Simulation summary

Formula	Space group	Case	Theory	Remark	Highest optical phonon frequency at Γ [cm-1]	lab value
ZrBeSi	P6$_{3}$/mmc	-1.5% biaxial strain in the (10-10) plane	GGA-PBEsol	without LO-TO splitting	693	-
β-CsCl	-	on the lattice of CsBr	GGA-PBEsol	without LO-TO splitting	65	CsCl (Pm-3m): highest zone-centre phonon 101 cm⁻¹ (film, far-infrared transmission)
fluorite-type LuH$_{2}$	-	-1% biaxial strain in the (111) plane	GGA-PBEsol	without LO-TO splitting	1228	unstrained LuH2 (Fm-3m): highest zone-centre phonon 1200 cm⁻¹ (powder, Raman spectroscopy)
ordered Ga$_{0.5}$Al$_{0.5}$N	R3m	-	SevenNet-0 (machine-learned potential)	without LO-TO splitting	670	-